## HfZr₂TiS₈ in P4̄m2
HSE06 hybrid DFT results
theoretical band gap: 1.21 eV

## BiInTe₃, ultrathin sheet
PBE+D3(BJ) results
remark: doubtful
ionization potential: 5.14 eV

## SrTi₂SnS₆ in P4/mmm, at 6 GPa
DFT (PBEsol) results
mean atomic volume: 19.5 A^3/atom

## trigonal Se
HSE06@PBE results
theoretical smallest valence-to-conduction band gap at the same k-point: 1.931 eV
measured: smallest direct gap 1.95 eV (at an unstated temperature)

## rock salt PbTe, biaxially strained by -1.5% in the (110) plane
DFT (PBE) results
min. optical phonon freq. at Γ (imag. as negative): 22.85 cm^-1

## Re2Se4Cl5 in P1
rev-vdW-DF2 results
magnetic moment per atom: 0.09 Bohr magnetons per atom

## Sr2Cu2SiGe in Pmm2
DFT (PBEsol) results
lattice constant a: 4.102 Å
unit-cell parameter b: 4.608 Å
c: 7.101 Å
density ρ: 4.986 g/cc
nearest-neighbor distance averaged over all atoms: 2.658 Å

## rhombohedral Bi in R3̄m, (0001) biaxial strain, ε_∥ = -1.5%, ε_⊥ = 0
PET-OMat-S (machine-learned potential) results
strain energy: 3.913 meV per atom
half-trace of the in-plane stress tensor (compression negative): -1.162 GPa

## LaScAl₂O₆ in P3̄m1
WC results
remark: doubtful: it includes the strain energy of another functional's geometry
formation enthalpy: -3.22 eV atom⁻¹

## Rb₅NaSe₃ in P6̄2m
PET-MAD-S 1.6 (machine-learned potential) results
formation enthalpy: -1.12 eV atom⁻¹

## WMoO₆ in P2₁/m, +3% axial strain along [001] at fixed cross-section
MACE-MPA-0 (machine-learned potential) results
strain energy: 8.446 meV per atom
uniaxial tensile stress (negative in compression): 5.997 GPa

## Ba₂LaTi₃O₉ in P3̄m1
revPBE results
remark: doubtful: it includes the strain energy of another functional's geometry
formation enthalpy: -3.09 eV atom⁻¹

## CaCdF₄ in P4/nmm
PET-MAD-S 1.6+D3(BJ) (machine-learned potential) results
min. optical phonon freq. at Γ (imag. as negative): -126.0 cm^-1

## AgInS2 in P3m1
DFT-LDA results
average DOS within approximately ±0.2 eV of the Fermi level: 0.169 states/eV per atom
energy relative to the I4̄2d phase: 98.43 meV per atom

## NbWSe₄ in P6̄m2, (0001) biaxial strain, ε_∥ = +3.6%, ε_⊥ = 0
DFT-LDA results
average DOS within approximately ±0.2 eV of the Fermi level: 0.495 states/eV per atom

## cubic K₂SiF₆, biaxially strained by +1% in the (001) plane
DFT (PBE) results
strain energy: 0.385 meV per atom
half-trace of the in-plane stress tensor (compression negative): 0.319 GPa